Calculated properties

Task: estimate the r2SCAN+rVV10 result for ZnIn4P4S (R3m).
Answer: volume 24.4 Å^3/atom

Task: estimate the r2SCAN+rVV10 result for SbSe2 (No. 12).
Answer: volume 27.4 Å^3/atom

Task: estimate the DFT (r2SCAN) result for Pr2O2S (No. 164).
Answer: volume 19.2 Å^3/atom

In the lab, VPbO3 (P4mm) shows a volume of 13.45 Å³/atom (90 K, diffraction).
Task: estimate the r2SCAN+U result for tetragonal perovskite VPbO3.
Answer: volume 13.7 Å^3/atom

Experimentally, Li2CN2 (I4/mmm) has a volume of 11.78 Å³/atom (diffraction).
Task: estimate the DFT (r2SCAN) result for Li2CN2 (I4/mmm).
Answer: volume 11.6 Å^3/atom

Task: estimate the DFT (r2SCAN) result for PdCeP (No. 194).
Answer: volume 20.4 Å^3/atom

Task: estimate the r2SCAN+rVV10 result for Sr6Te5Se (C2/m).
Answer: volume 35.9 Å^3/atom

Q: What does r2SCAN+rVV10 give for Au3Gd3Sb4 (No. 220)?
A: The volume is 24.3 Å^3/atom.

Task: estimate the DFT (r2SCAN) result for Lu2Ba2O5 (No. 46).
Answer: volume 17.8 Å^3/atom

Task: estimate the DFT (r2SCAN) result for HgAg2SiSe2S2 (No. 5).
Answer: volume 23.9 Å^3/atom

Q: What does r2SCAN+U give for NiMg2O3 (No. 164)?
A: The volume is 9.2 Å^3/atom.

Q: What does r2SCAN+rVV10 give for MnAsSe4 (No. 12)?
A: The volume is 22.2 Å^3/atom.